{"formula": "AcTe2Se", "sg": "Cmcm", "case": "no spin", "xc": "r²SCAN+rVV10", "volume per atom [Å³ per atom]": 31.6}
{"formula": "Cs2K7O3I3", "sg": "Cmmm", "xc": "r²SCAN+rVV10", "volume per atom [Å³ per atom]": 31.6}
{"formula": "SiS2", "sg": "R3", "xc": "DFT-r2SCAN", "volume per atom [Å³ per atom]": 24.7, "measured": "SiS2 (I-42d): volume 21.34 Å³/atom (diffraction)"}
{"formula": "Sc6OsBi2", "sg": "P-62m", "xc": "DFT-r2SCAN", "volume per atom [Å³ per atom]": 23.3}
{"formula": "Y2C2HBr", "sg": "Cm", "xc": "r²SCAN+rVV10", "volume per atom [Å³ per atom]": 17.1}
{"formula": "AgHgGaSe3", "sg": "C222_1", "xc": "DFT-r2SCAN", "volume per atom [Å³ per atom]": 26.0}
{"formula": "Li2O2", "sg": "R-3", "xc": "DFT-r2SCAN", "volume per atom [Å³ per atom]": 10.8, "measured": "Li2O2 (P63/mmc): volume 8.37 Å³/atom (diffraction)"}
{"formula": "LiGaTeS", "sg": "Pna2_1", "xc": "DFT-r2SCAN", "volume per atom [Å³ per atom]": 24.9}
{"formula": "TaPt2Cu", "sg": "Pmmn", "xc": "DFT-PBE", "volume per atom [Å³ per atom]": 15.1}
{"formula": "Mg2Ru2SiB", "sg": "F222", "xc": "DFT-r2SCAN", "volume per atom [Å³ per atom]": 14.8}
{"formula": "ZrICl", "sg": "C2/m", "xc": "DFT-r2SCAN", "volume per atom [Å³ per atom]": 28.5}
{"formula": "K2InBr3", "sg": "Cmcm", "xc": "vdW-DF-cx", "volume per atom [Å³ per atom]": 34.2}
{"formula": "La2AcTl", "sg": "P4/mmm", "xc": "r²SCAN+rVV10", "volume per atom [Å³ per atom]": 33.6}
{"formula": "LiSr2CuH6", "sg": "P4/mmm", "xc": "DFT-r2SCAN", "volume per atom [Å³ per atom]": 10.8}
{"formula": "KCo4(PO4)3", "sg": "Pnnm", "xc": "r²SCAN+U", "volume per atom [Å³ per atom]": 12.3}
{"formula": "HfZn3", "sg": "Pm-3m", "xc": "r²SCAN+rVV10", "volume per atom [Å³ per atom]": 15.8}
{"formula": "Ac3TiBi5", "sg": "P6_3/mcm", "xc": "r²SCAN+rVV10", "volume per atom [Å³ per atom]": 32.0}
{"formula": "rubidium perrhenate", "sg": "I-4", "xc": "DFT-r2SCAN", "volume per atom [Å³ per atom]": 18.0}
{"formula": "BaAcTl2", "sg": "Amm2", "case": "nonmagnetic calculation", "xc": "DFT-r2SCAN", "volume per atom [Å³ per atom]": 38.9}
{"formula": "NbOsB3", "sg": "Cmcm", "xc": "DFT-r2SCAN", "volume per atom [Å³ per atom]": 9.5}
{"formula": "Na15Pb4", "sg": "I-43d", "xc": "DFT-r2SCAN", "volume per atom [Å³ per atom]": 30.3, "measured": "volume 30.89 Å³/atom (diffraction)"}
{"formula": "In2Ga4O9", "sg": "C2/m", "xc": "DFT-r2SCAN", "volume per atom [Å³ per atom]": 11.7}
{"formula": "K2BeSiS4", "sg": "C2", "xc": "DFT-r2SCAN", "volume per atom [Å³ per atom]": 24.4}
{"formula": "ThAg2Bi2", "sg": "P-3m1", "xc": "DFT-r2SCAN", "volume per atom [Å³ per atom]": 28.7}